| crystal | symmetry | system | functional | remark | result | experimental value |
|---|---|---|---|---|---|---|
| NiSbAs | Pmn21 | neutral N interstitial, 24-atom cell | r2SCAN | - | largest shift of a host atom 0.495 Å | - |
| RbLiO | Pnma, #62 | (110) face, film 9.2 angstroms in thickness | EV93 | - | ionization energy 1.86 eV | - |
| La2Rh3Zn | P6_3/mmc, #194 | (10-10) face, film 14.5 angstroms in thickness | PBEsol | - | density of states within about 0.2 eV of the Fermi level 0.696 states/eV per atom | - |
| Hf3CoGa3 | C2/m, #12 | (001) face, film 12.4 angstroms in thickness | BEEF-vdW | - | work function 4.26 eV | - |
| ordered GaP0.25Sb0.75 | R3m, #160 | point defect Mg_Ga (site 1 of 4), 1/16 substitution | SG4 | doubtful: it includes the strain energy of another functional's geometry | substitution energy 0.49 eV | - |
| antifluorite Mg2C | - | point defect Ge_Mg, 1/32 substitution | r2SCAN | doubtful: the moment doesn't fit the electron count, so bands are partly filled on this k-mesh | net spin moment of the cell 0.963 μB; largest spin moment on one atom 0.010 μB | - |
| IrCo2Ni | P4/mmm, #123 | point defect Mn_Co, dopant: Mn, 25% | HSE06 | - | density of states within about 0.4 eV of the Fermi level 0.378 states/eV per atom; spin polarisation near the Fermi level -37.59 %; net spin moment of the cell 14.03 μB; largest spin moment on one atom 4.182 μB | - |
| Cu14ZnGe | Amm2 | - | r2SCAN | - | lattice constant a 8.307 Å; lattice constant b 5.169 Å; lattice constant c 8.798 Å | - |
| HfAs | R3m, #160 | point defect Zr_Hf (site 2 of 2), 1/14 substitution | PET-MAD-S 1.6 (machine-learned potential) | - | substitution energy -0.47 eV | - |
| ordered Cd0.6Hg0.4Se0.2Te0.8 | R3m, #160 | (11-20) face, film 6.8 angstroms in thickness | HSE06 | - | electron affinity 3.77 eV | - |
| ordered Ga0.2Al0.8P0.4As0.6 | I-4m2, #119 | - | PET-MAD-S 1.6 (machine-learned potential) | - | bulk modulus 72 GPa | - |
| BeAg2SiTe4 | I-4, #82 | point defect Au_Ag (site 1 of 2), 1/16 substitution | HSE06 | - | substitution energy 0.33 eV | - |
| HfRhAs | Pnma, #62 | point defect P_As, 1/8 substitution | PBEsol | doubtful | density of states within about 0.4 eV of the Fermi level 0.256 states/eV per atom | - |
| ordered Mg0.5Hg0.5S | Pmc2_1, #26 | (110) face, film 10.6 angstroms in thickness | HSEsol | - | theoretical band gap 2.54 eV | - |
| Ti6CN3 | P2_1/m, #11 | (001) face, film 8.3 angstroms in thickness | LDA | doubtful: it includes the strain energy of another functional's geometry | surface energy 2.89 J/m2 | - |
| Si5CGe4 | Cm | Al substituting for Si (site 4 of 5), 1 in 20 | PBEsol | - | lattice constant a 19.77 Å; lattice constant b 3.693 Å; lattice constant c 5.351 Å; mean distance from the doped site to its 4 nearest neighbours 2.394 Å; change in volume per atom 0.447 % | - |
| Y2HfGa2 | P4/mbm | (100) surface, 10.9 Å film | r2SCAN | - | mean distance to the nearest neighbour 2.789 Å; distance between the film's outermost nuclei 9.573 Å; shortest distance between two atoms 2.595 Å | - |
| V4C3 | Cmmm, #65 | - | v2-sregTM | - | density of states within about 0.4 eV of the Fermi level 0.590 states/eV per atom | - |
| SrMg2In9 | P4/mmm | neutral Mg-on-In antisite (site 4 of 4), 24-atom cell | PBEsol | - | density of states within about 0.4 eV of the Fermi level 0.442 states/eV per atom | - |
| TiRh2Sn | I4/mmm | (100) surface, 4.1 Å film | r2SCAN | - | mean distance to the nearest neighbour 2.644 Å; distance between the film's outermost nuclei 2.756 Å; shortest distance between two atoms 2.593 Å | - |
| CsCl-type LaAg | - | (110) face, film 8.0 angstroms in thickness | r2SCAN | - | mean distance to the nearest neighbour 3.212 Å; distance between the film's outermost nuclei 5.370 Å; shortest distance between two atoms 3.130 Å | - |
| WB2 | R-3m, #166 | - | r2SCAN | - | volume 9.1 Å³/atom | WB2 (P6/mmm): volume 8.03 Å³/atom (diffraction) |
| Ca2RhAl3 | R-3m, #166 | neutral point defect Rh_Al, 24-atom supercell, elemental reference states | PBEsol | - | defect formation energy -0.51 eV | - |
| Zr5TaRu8Al2 | P2/m | - | r2SCAN | - | density 9.632 g/cm³; mean distance to the nearest neighbour 2.709 Å; lattice constant a 7.804 Å; lattice constant b 4.501 Å; lattice constant c 7.807 Å; β of the conventional cell 109.5 ° | - |